Calculated properties

Within PBEsol, tetragonal GaAlIn2Te4 (space group I-42m) (remark: without LO-TO splitting) is found to have a highest Γ-point phonon frequency of 318 1/cm. hexagonal RhCuO2 (space group P63/mmc) was studied in r2SCAN (remark: without LO-TO splitting), where its highest Γ-point phonon frequency equals 704 1/cm. monoclinic CaClI (space group C2/m) (at 2 GPa) was studied in rVV10 (remark: without LO-TO splitting), where its highest Γ-point phonon frequency equals 253 1/cm. Within PBEsol, trigonal Ag2Pt3Mg (space group P-3m1) (remark: without LO-TO splitting) is found to have a highest Γ-point phonon frequency of 272 1/cm. Within MACE-MPA-0 (machine-learned potential), orthorhombic TiW2 (space group Cmcm) (remark: without LO-TO splitting) is found to have a highest Γ-point phonon frequency of 267 1/cm. monoclinic In2C3 (space group C2/m) was studied in r2SCAN (remark: without LO-TO splitting), where its highest Γ-point phonon frequency equals 1747 1/cm. Within PBEsol, monoclinic TaLaCa2O6 (space group C2/m) (+3.38% shear strain between [100] and [010]) (remark: without LO-TO splitting) is found to have a highest Γ-point phonon frequency of 763 1/cm. In experiments on unstrained SiC (3C (zinc blende), F-43m), the highest zone-centre phonon is 797.5 cm⁻¹ (292 K, FTIR reflectance). zinc-blende carborundum (+1.5% biaxial strain in the (111) plane) was studied in PBEsol (remark: without LO-TO splitting), where its highest Γ-point phonon frequency equals 778 1/cm. Measurements on unstrained CaO (Fm-3m) find a highest zone-centre phonon of 295 cm⁻¹ (infrared dielectric response). Within PET-OMat-S+D3(BJ) (machine-learned potential), CaO (calcia) (-1% biaxial strain in the (110) plane) (remark: without LO-TO splitting) is found to have a highest Γ-point phonon frequency of 299 1/cm. Within r2SCAN, monoclinic Zn2SrBa3P2Sb2 (space group Pm) (remark: without LO-TO splitting) is found to have a highest Γ-point phonon frequency of 351 1/cm. Within GFN1-xTB (tight binding), 3R-niobium(IV) selenide (+0.5% biaxial strain in the (0001) plane) (remark: doubtful: it relaxed to a cell whose proportions differ from the given one's by over 8%; without LO-TO splitting) is found to have a highest Γ-point phonon frequency of 262 1/cm. Within PBEsol, trigonal Zn2CdSe3 (space group P3m1) (at 1.5 GPa) (remark: without LO-TO splitting) is found to have a highest Γ-point phonon frequency of 234 1/cm. Within PET-MAD-S 1.6 (machine-learned potential), SnSi4Ge5 (space group R3m) (remark: without LO-TO splitting) is found to have a highest Γ-point phonon frequency of 406 1/cm. Within rVV10, monoclinic SeOF2 (seleninyl difluoride) (space group P21/m) (remark: without LO-TO splitting) is found to have a highest Γ-point phonon frequency of 963 1/cm. Within SevenNet-0 (machine-learned potential), trigonal PbHf2Ba3O9 (space group P-3m1) (remark: without LO-TO splitting) is found to have a highest Γ-point phonon frequency of 730 1/cm. tetragonal Ir2ZrAs2 (space group I4/mmm) was studied in MACE-MPA-0 (machine-learned potential) (remark: doubtful: it relaxed to a cell whose proportions differ from the given one's by over 8%; without LO-TO splitting), where its highest Γ-point phonon frequency equals 275 1/cm. Within HSE06, tetra-auricupride (CuAu) (+1% uniaxial strain along [100]) (remark: without LO-TO splitting) is found to have a highest Γ-point phonon frequency of 183 1/cm. K2CdSnS4 (space group C2) (-0.8% uniaxial strain along [010]) was studied in PBEsol (remark: without LO-TO splitting), where its highest Γ-point phonon frequency equals 346 1/cm. Within PET-OMAD-S (machine-learned potential), tetragonal CuInTe2 (copper indium ditelluride) (space group I-42d) (-3% uniaxial strain along [100], other dimensions held) (remark: without LO-TO splitting) is found to have a highest Γ-point phonon frequency of 198 1/cm. Within PET-MAD-S 1.6 (machine-learned potential), Ti2Si2TeSe (space group P4mm) (remark: doubtful: it relaxed to a cell whose proportions differ from the given one's by over 8%; without LO-TO splitting) is found to have a highest Γ-point phonon frequency of 400 1/cm. monoclinic Zn3PbHgS3Te2 (space group Cm) was studied in r2SCAN (remark: without LO-TO splitting), where its highest Γ-point phonon frequency equals 318 1/cm. rhombohedral CuNiSrSi (space group R3m) was studied in PET-OMat-S (machine-learned potential) (remark: without LO-TO splitting), where its highest Γ-point phonon frequency equals 338 1/cm. Within HSE06, cubic InAgIrZr (space group F-43m) (remark: without LO-TO splitting) is found to have a highest Γ-point phonon frequency of 179 1/cm. monoclinic Sn5PbSe6 (space group C2/m) was studied in r2SCAN (remark: without LO-TO splitting), where its highest Γ-point phonon frequency equals 144 1/cm. Within PBEsol, tetragonal CdMg4S5 (space group I-4m2) (remark: without LO-TO splitting) is found to have a highest Γ-point phonon frequency of 399 1/cm. CaZn2O3 (space group P63mc) was studied in PBEsol (remark: without LO-TO splitting), where its highest Γ-point phonon frequency equals 601 1/cm. orthorhombic MoHfCN (space group Pmn21) was studied in PET-MAD-S 1.6 (machine-learned potential) (remark: without LO-TO splitting), where its highest Γ-point phonon frequency equals 670 1/cm. As3BN4 (space group P-43m) (on the lattice of In3BN4) was studied in r2SCAN (remark: without LO-TO splitting), where its highest Γ-point phonon frequency equals 706 1/cm. Pd3CuAg2O6 (space group P2/m) was studied in SevenNet-0 (machine-learned potential) (remark: without LO-TO splitting), where its highest Γ-point phonon frequency equals 499 1/cm. triclinic TlHHfF6 (space group P1) was studied in HSE12 (remark: without LO-TO splitting), where its highest Γ-point phonon frequency equals 1872 1/cm. Within EAM (force field), WAgNi4 (space group F-43m) (remark: without LO-TO splitting) is found to have a highest Γ-point phonon frequency of 405 1/cm. Within PBEsol, tetragonal Al2CoTi (space group P4/mmm) (remark: without LO-TO splitting) is found to have a highest Γ-point phonon frequency of 362 1/cm.